{"compound": "Mg₄SO₃", "space_group": "No. 38", "method": "SCAN+rVV10", "cell volume per atom [Å³ per atom]": 14.4}
{"compound": "Y2C", "space_group": "P63/mmc", "method": "r2SCAN", "cell volume per atom [Å³ per atom]": 23.3, "experiment": "Y2C (R-3m): volume = 22.71 Å³/atom (diffraction)"}
{"compound": "BaPt₃B₂", "space_group": "No. 191", "method": "r2SCAN", "cell volume per atom [Å³ per atom]": 15.1}
{"compound": "CdSnSe₂", "space_group": "No. 123", "method": "HSE06", "cell volume per atom [Å³ per atom]": 25.0}
{"compound": "Ti₄AgAl₃", "space_group": "No. 139", "method": "r2SCAN", "cell volume per atom [Å³ per atom]": 16.2}
{"compound": "Sr₂WO₅", "space_group": "No. 15", "system": "(001) biaxial strain, ε = +2.4%", "method": "PBEsol", "cell volume per atom [Å³ per atom]": 15.0}
{"compound": "Cu₂TlInSe₄", "space_group": "No. 82", "method": "PET-OMAD-S (machine-learned potential)", "cell volume per atom [Å³ per atom]": 24.6}
{"compound": "Ti2NbAlC2", "space_group": "P63mc", "method": "r2SCAN+SOC", "cell volume per atom [Å³ per atom]": 12.9}